Calculated properties

r2SCAN run on ordered In₂.₅Ga₀.₅PBi₂ (C2, monoclinic) finished: heat of formation = -0.12 eV atom⁻¹
r2SCAN+D3(BJ)-ATM run on Ba2LaRuO6 (P-1), at 16 GPa (remark: not the ground state) finished: theoretical E_gap = 0.84 eV
r2SCAN run on β-cristobalite-type GeO₂ (I-42d, tetragonal), under biaxial strain of +3% in the (001) plane (remark: doubtful: two programs disagree under PBEsol) finished: c-axis lattice thermal conductivity at 300 K = 6.984 W m-1 K-1, directionally averaged lattice thermal conductivity at 300 K without isotope scattering = 10.95 W m-1 K-1 [measured: GeO2 (P42/mnm): thermal conductivity = 52.9 W/(m K) (film, 1100 nm, along c, 300 K, time-domain thermoreflectance)]
PBEsol run on AuCa₂O₂Br (R-3m, rhombohedral) finished: compression modulus = 63 GPa
HISS run on GaMnSi (I4/mmm, tetragonal), under biaxial strain of -1% in the (001) plane finished: electronic DOS in a window of about ±0.2 eV centered on the Fermi energy = 0.166 states/eV per atom, E_strained − E_unstrained = 3.188 meV/atom, direction-averaged in-plane stress σ_ip (positive for tension) = -3.982 GPa
PBEsol+DMFT run on ZrHfRu2 (P4/mmm) finished: maximum long-time d-shell magnetic moment in the paramagnetic phase = 0.000 μ_B, maximum instantaneous local moment of a d shell = 1.462 μ_B, mass enhancement m*/m = 1.061
r2SCAN run on Pd₆NbMg (P4/mmm, tetragonal) finished: average volume per atom = 15.2 Å^3/atom
HSE06 run on GaRuSc (Cmcm, orthorhombic) finished: theoretical E_gap = 0.00 eV
r2SCAN run on ordered Ga₀.₅Al₀.₅As₀.₅Sb₀.₅ (R3m, rhombohedral), +4.5% shear deformation between [11-20] and [0001] finished: E_strained − E_unstrained = 5.521 meV/atom, shearing stress (τ) = 1.513 GPa
PBEsol run on GaSrP (P4/nmm, tetragonal) finished: average volume per atom = 26.0 Å^3/atom
PBEsol run on SrTiF6 (R-3m) finished: modulus of rigidity (Hill average) = 18.39 GPa, Young's modulus E in the Hill approximation = 50.33 GPa, elastic stiffness c11 = 90.90 GPa, elastic stiffness c12 = 64.17 GPa, elastic stiffness c13 = 35.01 GPa
r2SCAN+rVV10 run on LiLaCaS₃ (C2/m, monoclinic) finished: heat of formation = -2.23 eV atom⁻¹
r2SCAN run on ordered Ga₀.₂₅Al₀.₇₅N (P-43m, cubic), under biaxial strain of -0.75% in the (111) plane finished: E_strained − E_unstrained = 2.103 meV/atom, direction-averaged in-plane stress σ_ip (positive for tension) = -3.943 GPa
OFR2 run on Nb₄CN (I-4m2, tetragonal) (remark: doubtful: it includes the strain energy of another functional's geometry) finished: heat of formation = -0.72 eV atom⁻¹
PET-OMAD-S (machine-learned potential) run on ordered Ba₀.₅Ca₀.₅AuAs₀.₇₅P₀.₂₅ (Cm, monoclinic) finished: compression modulus = 64 GPa
r2SCAN run on A15 SnTa₃, uniaxial strain ∥ [111]: -1.5%, transverse dimensions constant finished: theoretical E_gap = 0.00 eV [measured: unstrained SnTa3 (A15, Pm-3n): band gap = 0 eV (a metal, no gap)]
HSE06 run on TiNa₂Cs₂Te₄ (C222, orthorhombic) finished: heat of formation = -1.09 eV atom⁻¹
HSE06 run on ordered LaAl₀.₅In₀.₅O₃ (R-3, rhombohedral) finished: minimum optical phonon frequency ω_min at the Γ point (imaginary modes negative) = 46.07 cm⁻¹
PBEsol run on ordered BeCdS₁.₅Se₀.₅ (P3m1, trigonal) (remark: doubtful) finished: static dielectric constant = 9.5
HSE06 run on Zn₅CdS₄Se₂ (P3m1, trigonal) finished: a = 3.938 angstrom, unit cell dimension c = 19.53 angstrom, density = 4.593 g/cm3, average nearest-neighbour interatomic distance = 2.391 angstrom, min. Cd–1NN distance = 2.529 angstrom, largest Cd–ligand distance in the first coordination shell = 2.573 angstrom
optB88-vdW run on In₄IrPdLa₂ (Amm2, orthorhombic) finished: electronic DOS in a window of about ±0.4 eV centered on the Fermi energy = 0.616 states/eV per atom
PBEsol run on ordered Ba₀.₅Ca₀.₅Te (P4/mmm, tetragonal) finished: average volume per atom = 37.1 Å^3/atom
PBEsol run on CdSnPb₂Se₄ (Pm, monoclinic) finished: minimum optical phonon frequency ω_min at the Γ point (imaginary modes negative) = 20.37 cm⁻¹
PBEsol run on ZrTaAl4 (F-43m) finished: compression modulus = 137 GPa